Computed values

When B$_2$NP (space group No. 35) (at a pressure of 1 GPa) is calculated with GFN1-xTB (tight binding), the mean atomic volume is 12 Å^3/atom.
We ran r²SCAN+rVV10 on Ni3Fe (space group R-3m) and found that its mean atomic volume is 11 Å^3/atom. When Ni3Fe (Pm-3m) is measured, the volume is 11.14 Å³/atom (diffraction).
We ran DFT (LDA) on Sn$_2$Sb$_2$O$_5$ (space group No. 164) and found that its mean atomic volume is 15 Å^3/atom.
When the cadmium mercury vanadium oxide CdHgV$_2$O$_7$ (space group No. 46) is calculated with PBE+U, the mean atomic volume is 12 Å^3/atom.
We ran DFT-PBE on the iron cobalt silicide FeCo$_2$Si (space group No. 225) and found that its mean atomic volume is 11 Å^3/atom.
When Ga$_3$P$_2$As (space group No. 156) is calculated with PET-OMat-S (machine-learned potential), the mean atomic volume is 22 Å^3/atom.
We ran DFT-PBE on the yttrium gallium tin arsenide Y$_2$GaSn$_2$As (space group No. 38) and found that its mean atomic volume is 24 Å^3/atom.
When CdHgS2 (space group P3m1) is calculated with PET-MAD-S 1.6 (machine-learned potential), the mean atomic volume is 26 Å^3/atom.
When the lead bismuth tantalum oxide Pb$_2$BiTaO$_6$ (space group No. 123) is calculated with DFT-PBE, the mean atomic volume is 16 Å^3/atom.
When NaLaZr2O6 (space group P4/mmm) is calculated with WC, the mean atomic volume is 14 Å^3/atom.
We ran PET-OMAD-S+D3(BJ) (machine-learned potential) on In$_4$SeS$_3$ (space group No. 164) ((0001) in-plane biaxial strain of +2%) and found that its mean atomic volume is 26 Å^3/atom.
When Ni$_6$GeSi (space group No. 123) is calculated with PET-OMat-S (machine-learned potential), the mean atomic volume is 11 Å^3/atom.